First-principles data

Compound, Space group, Case, Theory, Remark, Result, lab value
Ge6Sn2Se7Te, Pm, +1.5% biaxial strain in the (001) plane, DFT (r2SCAN), -, volume 25.7 Å3/atom, -
KH3F4, "R-3c, no. 167", "ε_[1-100] = +4.5%, uniaxial", PBE+D4, -, me* 0.61 m₀, -
ZrTiO4 (zirconium titanate), "Cmmm, no. 65", "ε_[001] = -1.5%, uniaxial", hybrid DFT (HSE06), -, calculated lowest direct bandgap 3.819 eV, "unstrained ZrTiO4 (alloy, Pbcn): band gap 3.65 eV (diffuse reflectance at room temperature)"
GeSiO4, "F-43m, no. 216", -, SCAN, -, volume 19.0 Å3/atom, -
TiGeO4, Cmmm, +1% biaxial strain in the (010) plane, DFT-PBEsol, without LO-TO splitting, highest-frequency Γ mode without LO–TO splitting 784 cm⁻¹, -
zinc-blende magnesium monoxide, -, -, vdW-DF2, -, enthalpy of formation -3.04 eV/atom, "MgO (NaCl type, Fm-3m): formation enthalpy -601.7 kJ/mol, or -3.118 eV/atom (298 K)"
NiI2 (nickelous iodide), "C2/m, no. 12", "ε_[100] = -0.8%, uniaxial", rVV10, -, net magnetization 0.00 μB/atom, -
Cu2NiZr2F14, C2/m, -, DFT (r2SCAN), -, largest on-site spin moment 1.780 μB, -